Calculated properties

Formula & Symmetry & Method & Result & experiment \\
\hline
Co$_5$Ga$_4$Ge & P4/mmm, #123 & PBEsol & elastic stiffness c13 169.5 GPa; elastic stiffness c33 243.2 GPa; elastic stiffness c44 83.87 GPa; maximum atom-resolved spin moment 0.572 Bohr magnetons; Poisson's ratio (Voigt–Reuss–Hill average) 0.354; v$_L$ (polycrystal) 5.472 km s⁻¹ & - \\
scandium(III) selenide & P-3m1, #164 & rev-vdW-DF2 & elastic stiffness c13 13.35 GPa; elastic stiffness c33 40.47 GPa; elastic stiffness c44 3.97 GPa; Poisson's ratio (Voigt–Reuss–Hill average) 0.313 & - \\
rhombohedral FrICl₂ & No. 166 & PBEsol & elastic stiffness c13 5.39 GPa; elastic stiffness c33 27.33 GPa; elastic stiffness c44 5.70 GPa; Poisson's ratio (Voigt–Reuss–Hill average) 0.271; v$_L$ (polycrystal) 2.038 km s⁻¹; shear sound speed (polycrystalline) 1.142 km s⁻¹ & - \\
LaYAl$_2$ & P4/mmm, #123 & PBEsol & elastic stiffness c13 51.00 GPa; elastic stiffness c33 84.55 GPa; elastic stiffness c44 59.68 GPa; Poisson's ratio (Voigt–Reuss–Hill average) 0.258; v$_L$ (polycrystal) 4.746 km s⁻¹; shear sound speed (polycrystalline) 2.709 km s⁻¹ & - \\
Ta$_2$Fe$_3$Co & P6$_3$/mmc, #194 & PBEsol & elastic stiffness c13 151.4 GPa; elastic stiffness c33 410.4 GPa; elastic stiffness c44 94.06 GPa; maximum atom-resolved spin moment 1.003 Bohr magnetons; Poisson's ratio (Voigt–Reuss–Hill average) 0.300; v$_L$ (polycrystal) 5.561 km s⁻¹ & - \\
Hf$_3$TiS$_8$ & R-3m, #166 & rVV10 & elastic stiffness c13 12.09 GPa; elastic stiffness c33 40.06 GPa; elastic stiffness c44 3.47 GPa; Poisson's ratio (Voigt–Reuss–Hill average) 0.295 & - \\
KLiPdCl6 & P312 & PBEsol & elastic stiffness c13 10.29 GPa; elastic stiffness c33 18.92 GPa; elastic stiffness c44 6.93 GPa; Poisson's ratio (Voigt–Reuss–Hill average) 0.307; v$_L$ (polycrystal) 3.065 km s⁻¹; shear sound speed (polycrystalline) 1.616 km s⁻¹ & - \\
VPd$_3$ & P6$_3$/mmc, #194 & PBEsol & elastic stiffness c13 142.1 GPa; elastic stiffness c33 368.4 GPa; elastic stiffness c44 51.68 GPa; maximum atom-resolved spin moment 0.965 Bohr magnetons; Poisson's ratio (Voigt–Reuss–Hill average) 0.341; v$_L$ (polycrystal) 5.388 km s⁻¹ & VPd3 (I4/mmm): longitudinal speed of sound 5.14 km/s (by ultrasonic measurement, on a polycrystal) \\
BaSrCl4 & R-3m & PBEsol & elastic stiffness c13 28.71 GPa; elastic stiffness c33 50.36 GPa; elastic stiffness c44 17.54 GPa; Poisson's ratio (Voigt–Reuss–Hill average) 0.332; v$_L$ (polycrystal) 3.951 km s⁻¹; shear sound speed (polycrystalline) 1.980 km s⁻¹ & - \\
Fe$_3$Pt$_2$Ni$_5$ & P4/mmm, #123 & PBEsol & elastic stiffness c13 180.2 GPa; elastic stiffness c33 294.6 GPa; elastic stiffness c44 123.6 GPa; maximum atom-resolved spin moment 2.741 Bohr magnetons; Poisson's ratio (Voigt–Reuss–Hill average) 0.315; v$_L$ (polycrystal) 5.441 km s⁻¹ & - \\
FeCo3 & I4/mmm & PBEsol & elastic stiffness c13 193.6 GPa; elastic stiffness c33 303.5 GPa; elastic stiffness c44 148.4 GPa; maximum atom-resolved spin moment 2.550 Bohr magnetons; Poisson's ratio (Voigt–Reuss–Hill average) 0.310; v$_L$ (polycrystal) 6.312 km s⁻¹ & - \\
SrPbSe2 & P4/mmm & PBEsol & elastic stiffness c13 14.51 GPa; elastic stiffness c33 122.0 GPa; elastic stiffness c44 15.28 GPa; Poisson's ratio (Voigt–Reuss–Hill average) 0.269; v$_L$ (polycrystal) 3.646 km s⁻¹; shear sound speed (polycrystalline) 2.050 km s⁻¹ & - \\